* InSbSeTe2 (R3m), sheet, 1 layer: PBE+D3(BJ) cleavage energy 0.46 J/m^2
* In2BAs3 (Imm2), (100) surface, 3.9 Å film: PBEsol conduction band minimum below the vacuum level 3.85 eV
* TaN, (11-20) film, about 7 Å thick, with Mo for the outermost Ta: LDA mean density of states in a window of roughly ±0.2 eV centred on E_F 0.652 states/eV per atom, largest local spin magnetic moment μ_spin 0.000 Bohr magnetons
* PdCu3Ni2Co2 (Pmm2): SevenNet-l3i5 (machine-learned potential) E_f 0.02 eV atom⁻¹
* Mo4S3Se4Te (Pm), neutral Se vacancy (site 1 of 4), 24-atom cell, from the pure elements: PBE+D3(BJ) formation enthalpy 2.86 eV
* SnAlNb6 (Pm-3): r2SCAN ρ_calc 8.109 g/cm³, avg. NN distance r_NN 2.629 Å, lattice parameter a 5.241 Å, mean Al–neighbor distance (12 nearest neighbors) 2.910 Å, mean Sn–neighbor distance (12 nearest neighbors) 2.951 Å
* Al4Ni3 (C2/m), (001) facet, t_film = 4.6 Å: r2SCAN (remark: doubtful: it includes the strain energy of another functional's geometry) E_surf 1.57 J/m^2
* rutile TiO2, (001) facet, t_film = 5.9 Å: PBE ionisation energy 6.82 eV [measured: ionisation energy = 7.36 eV (single crystal, (001) face, photoelectron spectroscopy)]